- SnPt2S6 (P-3m1, trigonal): rev-vdW-DF2 atomic volume 19.8 A^3/atom
- LiTaO3 (R-3c): DFT (PBE) atomic volume 10.9 A^3/atom [measured: LiTaO3 (R3c): volume = 10.57 Å³/atom (293 K, diffraction)]
- TiMoN2 (P-3m1, trigonal), at 5 GPa: DFT (PBEsol) atomic volume 9.5 A^3/atom
- zinc-blende aluminium arsenide (F-43m, cubic): r2SCAN+D3(BJ) atomic volume 22.6 A^3/atom [measured: volume = 22.67 Å³/atom (diffraction)]
- MgZn2S2Se (P3m1, trigonal): PET-OMat-S+D3(BJ) (machine-learned potential) atomic volume 21.5 A^3/atom
- AuAg3In2 (P-6m2): MACE-MPA-0 (machine-learned potential) atomic volume 19.8 A^3/atom
- TaMo5 (P2/m, monoclinic): SevenNet-l3i5 (machine-learned potential) atomic volume 16.2 A^3/atom
- In3Al2As4Sb (Cm, monoclinic): r2SCAN meta-GGA atomic volume 27.4 A^3/atom
- Sc2V2PtCu (P4/mmm, tetragonal), at 8 GPa: PET-OMAD-S (machine-learned potential) atomic volume 14.9 A^3/atom
- breathing pyrochlore CuGaCr4S8: DFT (PBE) atomic volume 17.7 A^3/atom
- B1 lanthanum monoantimonide, +2% biaxial strain in the (001) plane: DFT (PBEsol) atomic volume 34.7 A^3/atom [measured: unstrained LaSb (Fm-3m): volume = 34.35 Å³/atom (diffraction)]
- palladium (Fm-3m, cubic): rVV10 atomic volume 15.8 A^3/atom [measured: volume = 14.71 Å³/atom (diffraction)]